DFT results

formula	space group	system	method	remark	result	expt.
TaTi2Mo5	I4/mmm	-	HSE06 hybrid DFT	-	B_0 222 GPa	-
CuMgP	F-43m	-	MACE-MPA-0+D3(BJ) (machine-learned potential)	-	G_Hill 44.01 GPa; VRH Young's modulus 114.5 GPa; C11 144.8 GPa; C12 71.19 GPa; C44 49.61 GPa; Poisson's ratio (Voigt–Reuss–Hill average) 0.301	-
Sr4BaO5	C2/m	-	rigid-ion Morse (force field)	-	frequency of the lowest Γ-point optical mode (negative values denote imaginary frequencies) 78.79 cm-1	-
TeSe2	C2/m	uniaxial strain ∥ [001]: +2%, transverse dimensions constant	HSE06+D3(BJ)	doubtful: it relaxed to a cell whose proportions differ from the given one's by over 8%	theoretical min. direct gap 0.737 eV; strain energy 3.223 meV atom⁻¹; tension-positive uniaxial stress 2.011 GPa	-
Ga4NP2As	I-42m	shear strain of +5.4% between the [110] and [001] directions	r2SCAN meta-GGA	-	strain energy 13.68 meV atom⁻¹; τ 4.474 GPa	-
alpha-PbO2-type TiO2	-	+2.4% axial strain in the [010] direction	Buckingham (force field)	-	cell volume per atom 10 Å^3/atom	unstrained TiO2 (P42/mnm): volume 10.41 Å³/atom (diffraction)
MgZn3S4	P-4m2	on the lattice of CdZn3S4	r2SCAN meta-GGA	-	total (electronic + ionic) dielectric constant 8	-
Sb2S5	C2/c	-	r²SCAN+D3(BJ)-ATM	-	cell volume per atom 24 Å^3/atom	-
Si2GeC	Cm	-	HSE06 hybrid DFT	-	theoretical E_g 1.5 eV	-
NbZrAs2	P-6m2	-	MS-PBEl	-	cell volume per atom 19 Å^3/atom	-
Mg2SeTe	R3m	ε_biax = -2.4% in the (0001) plane	DFT (PBEsol)	-	frequency of the lowest Γ-point optical mode (negative values denote imaginary frequencies) 39.74 cm-1	-
BeZn4SeTe4	Imm2	+1.5% biaxial strain in the (001) plane, other dimensions held	DFT (PBEsol)	without LO-TO splitting	highest optical phonon frequency at Γ 432 cm-1	-
Zn2Ag4Ca3Sr3	C2/m	-	r2SCAN meta-GGA	-	density ρ 4.814 g/cm^3; average distance from each atom to its closest neighbor 3.269 Å; a-axis lattice constant 10.67 Å; lattice parameter b 7.567 Å; c 8.523 Å; lattice parameter β (conventional cell) 108.7 deg	-
Sc2C	P-3m1	+0.5% biaxial strain in the (0001) plane	PET-OMat-S (machine-learned potential)	without LO-TO splitting	highest optical phonon frequency at Γ 444 cm-1	-
Mg5S4Te	I-4m2	ε_biax = +2% in the (001) plane	SG4	-	frequency of the lowest Γ-point optical mode (negative values denote imaginary frequencies) 48.55 cm-1; mean electronic dielectric constant ε_∞ 4.605; polarization-averaged long-wavelength refractive index 2.146; optical birefringence (extraordinary minus ordinary) -0.001	-
CuPt	Pmma	-	mBEEF	-	theoretical E_g 0.0 eV	-
Mg2CaCs2S4	C2/m	-	r2SCAN meta-GGA	-	mean bond length between the Ca site and its 6 nearest neighbours 2.918 Å	-
SnHf2S2Se4	P3m1	ε_biax = +1.5% in the (0001) plane	rVV10	-	strain energy 4.553 meV atom⁻¹; average in-plane stress (σ_xx + σ_yy)/2 (tensile > 0) 1.889 GPa	-
C49 HfSi2	Cmcm	at 4 GPa	r²SCAN+SOC	-	theoretical E_g 0.0 eV	HfSi2 (Cmcm) at ambient pressure: band gap 0 eV (metallic, no gap)
Al5Ta3	Pmmm	-	DFT (PBEsol)	-	elastic-constant Debye temperature T_D 391.4 K	-
ZnY5	P4/mmm	-	SevenNet-0 (machine-learned potential)	-	frequency of the lowest Γ-point optical mode (negative values denote imaginary frequencies) 29.07 cm-1	-
Pt2Nd	Fd-3m	-	DFT-LDA	-	magnetic moment per atom 1.1 μ_B/atom	saturation moment per atom 0.703 μB
akimotoite (MgSiO3)	R-3	+1.5% uniaxial strain along [0001]	PET-OMAD-S (machine-learned potential)	-	strain energy 2.007 meV atom⁻¹; tension-positive uniaxial stress 4.787 GPa	-
GeSi3C3Sn	Amm2	-	PET-OMat-S (machine-learned potential)	-	cell volume per atom 14 Å^3/atom	-